| crystal | space group | system | functional | result | lab value |
|---|---|---|---|---|---|
| Hf₂TiN₃ (001) surface | I4/mmm | - | PET-MAD | E_ads(H₂O, molecular) (MLIP energies and geometries) -0.59 eV | - |
| Fe4Co5 | I4/mmm | - | r²SCAN+rVV10 | modulus of rigidity 116 GPa; Young's modulus 293 GPa | - |
| CaZrO3 | R3c | - | r²SCAN | formation energy -3.58 eV/atom | CaZrO3 (Pnma): formation enthalpy = -1765.2 kJ/mol (298 K) |
| NiTiTeO₆ | P4₂nm | - | r²SCAN+U | calculated smallest valence-to-conduction band separation at the same k-point 2.63 eV; calculated E_gap with SO coupling 2.53 eV | - |
| Pm₁₆TeSe₇O₄₈ | P1̄ | - | r²SCAN | cell volume per atom 13.2 Å3/atom | - |
| La₁₀Bi₃Te₃ | P6̄2m | - | r²SCAN+rVV10 | cell volume per atom 33.0 Å3/atom | - |
| Pb₃GeO₅ (101) surface | P2₁ | - | r²SCAN | H₂O adsorption energy at a metal or metalloid cation site -0.72 eV; NH₃ adsorption energy at a metal or metalloid cation site -0.65 eV; adsorption energy difference (H₂O minus NH₃) at a metal or metalloid cation site -0.08 eV | - |
| Bi₃Se₂Br | Cmmm | - | r²SCAN+rVV10 | formation energy -0.19 eV/atom | - |
| Hf₆C₅O | C2/m | - | r²SCAN | D_calc 12.81 g/cm^3; decomposition energy (negative if stable) -4 meV/atom; cohesive energy (E_coh) 8.01 eV/atom; density of states at the Fermi level 0.18 per eV per atom | - |
| Y4Cu3Bi8 | P-4m2 | - | r²SCAN+rVV10 | formation energy -0.54 eV/atom | - |
| LaAg₃Sn₂ | P6/mmm | - | r²SCAN+rVV10 | bulk elastic modulus 78 GPa | - |
| UCoAl | P6̄2m | - | r²SCAN | largest atom-resolved magnetic moment 1.79 Bohr magnetons; magnetization 0.39 T; modulus of the electron spin polarization P(E_F) 1 % | - |
| LaMnSi₂ | Cmcm | - | r²SCAN | cell volume per atom 19.6 Å3/atom | volume = 18.86 Å³/atom (293 K, diffraction) |
| Hf₃GeO₈ | I4̄2m | - | r²SCAN (on a learned potential's structures, which DFT didn't relax again where its forces were small, with any size correction from that potential's own relaxations) | 3D migration barrier of interstitial H 1.037 eV | - |
| KNaCdO₂ | C2/m | - | r²SCAN | net magnetic moment μ 0.00 Bohr magnetons per atom | - |
| SrPd₂In | P6₃/mmc | - | r²SCAN+rVV10 | formation energy -0.67 eV/atom | - |
| SrYAgS3 | C2/m | - | r²SCAN | D_calc 4.52 g/cm^3; decomposition energy (negative if stable) 4 meV/atom; cohesive energy (E_coh) 4.82 eV/atom | - |
| BaV₈O₂₁ | P1̄ | Ti at the vanadium position | the study of a defect (r²SCAN, against HSE06's band edges, with one trapped carrier's self-interaction removed) | formation energy of the defect with the Fermi level at mid-gap, under growth conditions that favour it 1.55 eV | - |
| Mg₃WO₆ | R3 | - | HSE | calculated E_g 4.84 eV | - |
| Ag₁₆AlB₁₅Se₃₂ | I4̄ | - | r²SCANh | net magnetic moment μ 0.00 Bohr magnetons per atom | - |
| ZnTiNb₂O₈ | C2/c | - | r²SCAN+rVV10 | net magnetic moment μ 0.00 Bohr magnetons per atom | - |
| Pd₂AgAl | Fm3̄m | - | r²SCAN | net magnetic moment μ 0.00 Bohr magnetons per atom | - |
| FeIn3Al8Sb12 | P1 | (11-1) surface | r²SCAN+rVV10 | γ_surf 0.78 J/m^2 | - |
| Fe₅Co₄Ge (112̄0) surface | R3̄m | - | r²SCAN | work function φ 4.81 eV | - |
| SrGa₂Al₂ (112) surface | I4/mmm | - | r²SCAN | work function φ 3.77 eV | - |
| Ti₂Nb₂SiC₃ (202̄3) surface | P6₃/mmc | - | r²SCAN | γ_surf 2.36 J/m^2 | - |
| AgOF | Immm | - | r²SCAN+rVV10 | net magnetic moment μ 0.00 Bohr magnetons per atom | - |
| Ag₂MgGeTe₄ (103) surface | I4̄ | - | r²SCAN+rVV10 | γ_surf 0.48 J/m^2 | - |
| Ba₂NiUO₆ | Fm3̄m | Na interstitial defect | r²SCAN+U | net cell magnetic moment change ΔM for one added Na atom -1 Bohr magnetons | - |
| gallium phosphide (GaP) | - | - | HSE | formation energy -0.52 eV/atom | formation enthalpy = -24.4 kcal/mol (sphalerite, 298 K, dissociation pressure) |
| orthorhombic ruthenium sesquisilicide | - | - | r²SCAN | net magnetic moment μ 0.00 Bohr magnetons per atom | - |
| ZnInAsTe | Pmn21 | (010) surface | r²SCAN | ionization potential 5.20 eV | - |